Simulation summary

Task: estimate the r2SCAN+D3(BJ)-ATM result for Rb2PdO2 (Immm).
Answer: hole mass (harmonic mean over directions) 1.760 m_e

Q: What does r2SCAN give for the Sn_P defect (site 1 of 4) in ordered In0.75Ga0.25P0.5As0.5 (R3m) (1 in 12)?
A: The substitution energy is 1.91 eV.

Task: estimate the rMS-RPBEl result for the W_Cr defect in Ga4Cr (R-3m) (1 in 5).
Answer: density of states within about 0.4 eV of the Fermi level 0.224 states/eV per atom

Task: estimate the r2SCAN result for SnSi4C (Imm2).
Answer: energy of formation 0.36 eV per atom

Task: estimate the PBEsol result for a (110)-oriented surface of GaMn2W (P4/mmm) (4.2 Å film).
Answer: computed band gap 0.00 eV

Q: What does r2SCAN give for scandium tantalate (P21/c)?
A: The lattice constant a is 5.718 Å, the lattice constant b is 4.785 Å and the lattice constant c is 5.687 Å.

Q: What does SevenNet-l3i5 (machine-learned potential) give for the Sn_Sb defect (site 4 of 4) in AlGa5As2Sb4 (Pmm2) (1 in 8)?
A: The substitution energy is 0.36 eV.

Q: What does vdW-DF give for the Zr_Ni^{0} defect (6-fold site) in Ni8ZrLaB2 (P6/mmm) (36-atom cell, from the pure elements) (remark: doubtful: it includes the strain energy of another functional's geometry)?
A: The defect formation energy is 1.23 eV.

Q: What does r2SCAN give for AlGa2Ag3S6 (I-4)?
A: The volume is 21.4 Å³ per atom.

Q: What does HSE06 give for Ir2ErSi2 (I4/mmm)?
A: The density of states within about 0.2 eV of the Fermi level is 0.232 states/eV per atom, the spin polarisation near the Fermi level is 4.44 % and the largest spin moment on one atom is 3.005 μB.
Experimentally, it has an ordered moment of 8.76 μB (for Er, neutron diffraction and Mössbauer study).

Q: What does r2SCAN give for AgPt2Se4 (P2/m)?
A: The lattice constant a is 6.570 Å, the lattice constant b is 7.503 Å and the lattice constant c is 7.138 Å.

Task: estimate the MACE-MPA-0 (machine-learned potential) result for FePdNi4 (C2/m) (remark: without LO-TO splitting).
Answer: top optical phonon 242 cm⁻¹